Simulation summary

With DFT (r2SCAN), we obtain for MgAgGa (I4mm, tetragonal) an energy width ΔE of the hyperbolic window of 0.29 eV and a mean interband ε″ (800–2500 nm) of 37. Calculations on Mg3Pd2Ga9 (Immm) with DFT (r2SCAN) yield a real relative permittivity (n² − k²) at 633 nm of -12 and an ε″(633 nm) of 35. With hybrid DFT (HSE06), we obtain for C18H22CuN4O8S2 (P-1) a calculated minimum direct energy gap of 2.64 eV. Calculations on CaRh4As12 (Im-3, cubic) with DFT (r2SCAN) yield an absorption cross section per unit volume of a small sphere in water from 400 to 700 nm of 5.9 μm²/μm³ and an absorption cross section per unit volume of a small sphere in water from 700 to 1350 nm of 3.3 μm²/μm³. Calculations on AgPd3O6 (Cmmm, orthorhombic) with hybrid DFT (HSE06) yield a largest unsigned sphere-projected magnetic moment among silver sites of 0.48 Bohr magnetons and a largest unsigned sphere-projected magnetic moment among oxygen sites of 0.24 Bohr magnetons. Calculations on Na2CaNpO4 (P2/m) with DFT (r2SCAN) yield a net magnetic moment μ of 0.38 μB/atom. Calculations on CrGeTe4 (Imma, orthorhombic) with r2SCAN+rVV10 yield an electric field gradient V_zz at Cr of 0.81 ×10²¹ V/m², a η_Q(Cr) of 0.70, a Cr NQCC (absolute value) of 2.94 MHz, a highest-frequency Cr NQR line of 1.59 MHz, an electric field gradient V_zz at Ge of 1.95 ×10²¹ V/m² and a η_Q(Ge) of 0.76. With DFT (r2SCAN), we obtain for PdAs (P63/mmc, hexagonal) an ε″ (interband, 3 eV) of 8.5 and an ε″ (interband, 5 eV) of 7.6. Calculations on La2Ni2Cu (P4/mbm, tetragonal) with DFT (r2SCAN) yield a Ni NQCC (absolute value) of 20.6 MHz, a highest-frequency Ni NQR line of 10.3 MHz, an electric field gradient V_zz at Cu of 3.23 ×10²¹ V/m², a η_Q(Cu) of 0.00, a Cu NQCC (absolute value) of 17.2 MHz and a highest-frequency Cu NQR line of 8.59 MHz. With DFT (r2SCAN), we obtain for Ni21Ga2B6 (Fm-3m) an electron occupation of the 2p subshell per boron atom of 2.8 and a barycentre of the filled part of the B 2p band referenced to the Fermi energy of -4.82 eV. Calculations on dichloroquinacridone (C20H10Cl2N2O2) (P-1, triclinic) with r2SCAN+rVV10 yield a distance between the nearest hydrogen and nitrogen atoms of 1.02 Å, a distance between the nearest carbon and hydrogen atoms of 1.08 Å, a distance between the nearest carbon and oxygen atoms of 1.25 Å, a distance between the nearest carbon and nitrogen atoms of 1.36 Å, a d_NN(C–C) of 1.37 Å and a distance between the nearest carbon and chlorine atoms of 1.73 Å. With DFT (r2SCAN), we obtain for ScNiRu2Ga4 (R-3m) a (ρλ)_max (worst transport axis) of 42.6 ×10⁻¹⁶ Ω m². Calculations on LaOs2B2 (Fddd, orthorhombic) with DFT (r2SCAN) yield a real relative permittivity (n² − k²) at 633 nm of 11 and an ε″(633 nm) of 22. Calculations on PTeO5 (Pnma) with DFT (r2SCAN) yield an average Bader volume of P of 2.8 Å^3, an average Bader volume of Te of 10.8 Å^3 and an average Bader volume of O of 15.5 Å^3. Calculations on Li2TlAlSe4 (I-4, tetragonal) with r2SCAN+rVV10 yield a shear elastic modulus of 15.6 GPa, a tensile modulus of 41.1 GPa, a lateral contraction ratio ν of 0.31, a density ρ of 4.70 g/cm^3, a hydrostatic bulk modulus of 36.9 GPa and a universal elastic anisotropy (A_U) of 1.1. Measurements on PtO2 (P-3m1) find a band gap of 1.3 eV (film, optical). With GW (G0W0@r2SCAN), we obtain for β-PtO2 (Pnnm) a calculated electronic band gap of 1.49 eV. Calculations on Pd2Pt8In (C2/m, monoclinic) with DFT (r2SCAN) yield a distance between the nearest palladium and platinum atoms of 2.74 Å, a d_NN(Pt–Pt) of 2.75 Å and a distance between the nearest platinum and indium atoms of 2.78 Å. With r2SCAN+rVV10, we obtain for TaTeS (P21/m, monoclinic) a C11 of 146 GPa, a C12 of 42.8 GPa, a C13 of 23.9 GPa, a C22 of 104 GPa, a C23 of 17.5 GPa and a C33 of 35.9 GPa. With DFT (r2SCAN), we obtain for NbPd6Ag5 (Cmmm) an ε″ (interband, 0.5 eV) of 43, an ε″ (interband, 0.75 eV) of 34, an ε″ (interband, 1 eV) of 35, an ε″ (interband, 1.25 eV) of 38, an ε″ (interband, 1.5 eV) of 36 and an ε″ (interband, 2 eV) of 35. With DFT (r2SCAN), we obtain for Ca2Ag3Au (Cm, monoclinic) a cell volume per atom of 22.8 A^3/atom. With r2SCAN + spin-orbit coupling, we obtain for Ca2Ag2F7 (C2/m, monoclinic) a m_orb(Ag) for M ∥ [1 0 −0.44] of 0.008 Bohr magnetons and a m_orb(Ag) for M ∥ b of 0.085 Bohr magnetons. With r2SCAN+U, we obtain for quadruple perovskite BiCu3Mn4O12 a cell volume per atom of 9.7 A^3/atom. With DFT (r2SCAN), we obtain for EuPtAs (I41md, tetragonal) a volume dependence of the magnetic moment, ∂ln m/∂ln V of 0.05 and a hydrostatic bulk modulus of 94.0 GPa. With r2SCAN+rVV10, we obtain for AgCuSb2Se4 (C2, monoclinic) an electron occupation of the 5p subshell per antimony atom of 2.5, an electron occupation of the 4p subshell per selenium atom of 4.6 and a barycentre of the filled part of the Se 4p band referenced to the Fermi energy of -3.71 eV.